{"compound": "Bi3CuO6", "space_group": "Cmc2_1", "method": "DFT-r2SCAN", "calculated bandgap [eV]": 0.00}
{"compound": "Ba3Nb6Si4O26", "space_group": "P-62m", "method": "DFT-r2SCAN", "calculated bandgap [eV]": 2.92}
{"compound": "La2MgCrO6", "space_group": "C2/m", "method": "r2SCAN+U", "calculated bandgap [eV]": 0.74}
{"compound": "B20 RuGe", "method": "DFT-r2SCAN", "calculated bandgap [eV]": 0.18, "lab value": "band gap 0.15 eV (B20 cubic, ceramic, electrical resistivity)"}
{"compound": "PrPd2O4", "space_group": "I4_1/a", "method": "DFT-r2SCAN", "remark": "4f levels left out", "calculated bandgap [eV]": 0.00}
{"compound": "NaFeO2", "space_group": "P4_12_12", "method": "r2SCAN+U", "calculated bandgap [eV]": 3.53}
{"compound": "3R-Ta2CS2", "space_group": "R-3m", "method": "r2SCAN+rVV10", "calculated bandgap [eV]": 0.00}
{"compound": "orthorhombic SiAs2", "method": "r2SCAN+rVV10", "calculated bandgap [eV]": 1.17}
{"compound": "Cu2CdGeTe2Se2", "space_group": "C2", "method": "r2SCAN+rVV10", "calculated bandgap [eV]": 0.18}
{"compound": "Pb2TeO5", "space_group": "C2/c", "method": "DFT-r2SCAN", "calculated bandgap [eV]": 2.70}
{"compound": "fluorite PuO2", "method": "DFT-r2SCAN", "calculated bandgap [eV]": 1.28, "lab value": "PuO2 (Fm-3m): band gap 2.8 eV (film, 295 K, optical absorption)"}
{"compound": "Ba2CoTeO6", "space_group": "Fm-3m", "method": "r2SCAN+U", "calculated bandgap [eV]": 2.09}
{"compound": "YbZn2P2", "space_group": "P-3m1", "method": "DFT-r2SCAN", "calculated bandgap [eV]": 0.00}
{"compound": "SrMn(PO4)2", "space_group": "C2/m", "method": "r2SCAN+U", "calculated bandgap [eV]": 2.12}
{"compound": "orthorhombic BaCu2S2", "method": "DFT-r2SCAN", "calculated bandgap [eV]": 1.33, "lab value": "band gap 2.3 eV (α)"}
{"compound": "NiRh2Se4", "space_group": "C2/m", "method": "DFT-r2SCAN", "calculated bandgap [eV]": 0.00}
{"compound": "Cs2NaUCl6", "space_group": "Fm-3m", "method": "r2SCAN+U", "calculated bandgap [eV]": 2.52}
{"compound": "FeAu3O6", "space_group": "C2/m", "method": "r2SCAN+U", "calculated bandgap [eV]": 1.06}
{"compound": "skutterudite ThOs4As12", "method": "DFT-r2SCAN", "calculated bandgap [eV]": 0.58}
{"compound": "SrZr(AsO4)2", "space_group": "C2/m", "method": "DFT-r2SCAN", "calculated bandgap [eV]": 4.19}
{"compound": "MgV4O9", "space_group": "P4/n", "method": "r2SCAN+U", "calculated bandgap [eV]": 2.29}
{"compound": "WMo2Te6", "space_group": "P-6m2", "method": "r2SCAN+rVV10", "calculated bandgap [eV]": 0.95}
{"compound": "Mg2VF6", "space_group": "P42/mnm", "method": "r2SCAN+U", "calculated bandgap [eV]": 2.87}
{"compound": "Y3AuO6", "space_group": "P-1", "method": "DFT-r2SCAN", "calculated bandgap [eV]": 2.33}